First-principles data

According to HSE06, cubic Mn2Rh6B (111) in Fm-3m (d_slab = 8.9 Å) has a computed electronic band gap of 0.00 eV.
According to PBEsol, orthorhombic SrMgGe (001) in Pnma (d_slab = 12.7 Å) has a computed electronic band gap of 0.00 eV.
According to HSE12s, trigonal SrMg2P2O8 in P-3 has a computed electronic band gap of 7.00 eV.
At the vdW-DF2 level, Hf2TiN in Immm shows a computed electronic band gap of 0.00 eV.
At the HSE06 level, cubic Nb2VMo (110) in Fm-3m (d_slab = 11.2 Å) shows a computed electronic band gap of 0.00 eV.
According to r2SCAN, trigonal MgLaNi2Si2 (11-20) in P-3m1 (d_slab = 4.1 Å) has a computed electronic band gap of 0.00 eV.
At the HISS level, orthorhombic RaMg2S3 (010) in Immm (d_slab = 5.2 Å) shows a computed electronic band gap of 4.25 eV.
At the HSE06 level, tetragonal VW2Si6 (110) in I4/mmm (d_slab = 4.5 Å) shows a computed electronic band gap of 0.00 eV.
At the r2SCAN level, tetragonal ordered Ta2W0.5Mo0.5 (110) in P4/mmm (d_slab = 9.1 Å) shows a computed electronic band gap of 0.00 eV.
According to HSE06, tetragonal TiMo2Ga2 (100) in P4/mbm (d_slab = 10.0 Å) has a computed electronic band gap of 0.00 eV.
At the HSE06 level, tetragonal LiAgGa2S4 in I-4 shows a computed electronic band gap of 3.19 eV.
According to rVV10, a 2D form of orthorhombic Te2SeO7 in Pmn21 (1 ML) has a computed electronic band gap of 2.88 eV.
At the HSE06 level, the (001) surface of Ti2Rh in Cmcm (8.7 Å film) shows a computed electronic band gap of 0.00 eV. Experiment gives bulk Ti2Rh (phase not stated) a band gap of 0 eV (a metal, no gap).
According to HSE06, orthorhombic Mn2Fe4CoNi2Pd3 in Pmm2 has a computed electronic band gap of 0.00 eV.
According to HSE06, the (100) surface of Li4CuNCl2 in Immm (9.0 Å film) has a computed electronic band gap of 0.61 eV.
According to HSE06, monoclinic Zr6C5O (010) in C2/m (d_slab = 14.8 Å) has a computed electronic band gap of 0.00 eV.
According to HSE06, orthorhombic TaRu (100) in Cmmm (d_slab = 12.2 Å) has a computed electronic band gap of 0.00 eV.
At the r2SCAN+SOC level, monoclinic LuO2 in C2/m shows a computed electronic band gap of 4.24 eV.
At the HSE06 level, tetragonal Ta5Mo4 (110) in I4/mmm (d_slab = 13.6 Å) shows a computed electronic band gap of 0.00 eV.
According to HSE12s, the (11-20) surface of KCaBiI6 in P312 (3.9 Å film) has a computed electronic band gap of 2.83 eV.
According to r2SCAN, α-WB (100) (d_slab = 7.8 Å) has a computed electronic band gap of 0.00 eV. Experiment gives bulk WB (I41/amd) a band gap of 0 eV (a metal, no gap).
At the HSE06 level, the (100) surface of ZrTiSb2 in P21 (11.0 Å film) shows a computed electronic band gap of 0.00 eV.
At the HSE06 level, monoclinic TiV5Co5Ir in Cm shows a computed electronic band gap of 0.00 eV.
According to HSE06, tetragonal La2PdN2 in I4/mmm has a computed electronic band gap of 0.68 eV.